First-principles data

Measurements on BAs (F-43m) find a = 4.777 Å and a density of 5.22 g/cm³ (zincblende, 300 K). DFT (PBEsol) predicts that zinc-blende BAs has a unit cell dimension a of 4.781 Å, a crystal density of 5.212 g/cc, a mean NN distance of 2.070 Å and an average nearest-neighbor distance around As (CN = 4) of 2.070 Å.

DFT (PBE) predicts that cubic TaC (at 10 GPa) (remark: without LO-TO splitting) has a highest Γ-point phonon frequency of 577 cm^-1.

PET-MAD-S 1.6 (machine-learned potential) gives ordered CdS0.5Se0.5 (P-4m2) a volume of 27 Å3/atom.

PET-OMAD-S (machine-learned potential) gives ordered Mg0.5Zn0.5O (R-3m) (-1.6% strain applied along the [1-100] axis) a volume of 9 Å3/atom.

r2SCAN meta-GGA predicts that hcp Y (P6_3/mmc) has a DOS within ~0.2 eV of EF of 1.841 states/eV per atom, a Fermi-surface average of vF of 2.935 10⁵ m/s, a Drude ħω_p (rms average over x, y and z) of 3.928 eV, a free-carrier plasma energy in the ab plane of 3.229 eV, a ħω_p,c of 5.043 eV and a bulk resistivity × MFP, directional mean of 10.75 10⁻¹⁶ Ω m².

DFT (PBEsol) predicts that Mg3ZnO4 (Pm-3m) (-3% biaxial strain in the (001) plane) has a crystal density of 4.604 g/cc, a mean NN distance of 2.051 Å, a minimum first-shell coordination distance d_min of O of 2.051 Å, a distance from O to its farthest first-shell neighbor of 2.167 Å and an out-of-plane strain normal to (001) of 2.478 %.

DFT (PBE) predicts that TaWMo2 (Fm-3m) (remark: doubtful) has a Fermi-surface average of vF of 7.188 10⁵ m/s.

GLLB-SC gives RbBiS2 (R-3m) a hole eff. mass (directional harmonic avg.) of 0.923 mₑ.

DFT (PBEsol) gives TaTiC2 (P4/mmm) a bulk modulus of 309 GPa.

vdW-DF-cx predicts that LiRhGa2 (Fm-3m) has a DOS within ~0.2 eV of EF of 0.404 states/eV per atom and a Fermi-surface average of vF of 7.938 10⁵ m/s.

PET-OMat-S+D3(BJ) (machine-learned potential) predicts that In2GaN3 (P-3m1) has a volume of 12 Å3/atom.

r²SCANh predicts that ordered LiZn0.25Cd0.75As (P-43m) has a calculated band-gap energy of 1.2 eV.

DFT (PBEsol) gives TiMoSiC (P6_3mc) (keeping the TiMoAlC lattice) a mean NN distance of 2.271 Å and an average Si-site bond length (12 nearest neighbors) of 2.882 Å.

PET-OMat-S (machine-learned potential) gives ordered Ga0.5Al0.5N (P4/mmm) (uniaxial strain ∥ [110]: +1.5%, transverse dimensions constant) a strain energy of 2.041 meV/atom and a uniaxial normal stress (compression negative) of 4.725 GPa.

As measured, NbB2 (P6/mmm) has a Young's modulus of 539 GPa (powder). DFT (PBEsol) predicts that AlB2-type NbB2 (P6/mmm) has a DOS within ~0.2 eV of EF of 0.338 states/eV per atom, a Fermi-surface average of vF of 8.254 10⁵ m/s, a Hill shear modulus of 222.5 GPa, an E_Hill of 536.3 GPa, an elastic modulus C11 of 627.7 GPa and an elastic modulus C12 of 118.0 GPa.

PET-OMAD-S (machine-learned potential) predicts that MoAs (I4_1md) has a bulk modulus of 189 GPa.